DFT results

formula & space group & case & lab value & functional & remark & result \\
\hline
GaTaO₄ (gallium tantalate) & #12 & - & GaTaO4 (P2/c): band gap = 4.61 eV (powder, diffuse reflectance) & OFR2 & - & theoretical Eg 4.21 eV \\
Bi₂In₃AgAu₃ & #20 & - & - & SevenNet-0 (machine-learned potential) & - & volume per atom 26.2 Å³ per atom \\
Ir₃Mn₂Ge & #164 & under 6 GPa & - & HSE06 & - & density of states N(E) averaged over approximately EF ± 0.2 eV 0.246 states/eV per atom; spin polarisation of the electronic states near the Fermi level 67.16 %; Voigt–Reuss–Hill shear modulus 104.5 GPa; Hill Young's modulus EH 275.6 GPa; elastic tensor component C11 414.8 GPa; elastic tensor component C12 194.7 GPa \\
GeO₂ (germanium dioxide) & #4 & - & - & PBEsol & doubtful & average nearest-neighbour interatomic distance 1.739 Å; avg. NN distance at the Ge site (4 neighbors) 1.747 Å \\
YScH2ClI3 & P3m1 & - & - & r2SCANh & - & theoretical Eg 3.04 eV \\
In₂Cu₂SiGeSe₈ & #5 & - & - & PBEsol & - & CBM effective mass 0.13 m0 \\
In3GaO & Pm-3m & - & - & r2SCAN & without LO-TO splitting & highest-frequency Γ mode without LO–TO splitting 143 cm-1 \\
CdTl₂MgF₆ & #123 & under 6 GPa & - & LDA & - & theoretical lowest direct band-gap energy E_dir 3.646 eV \\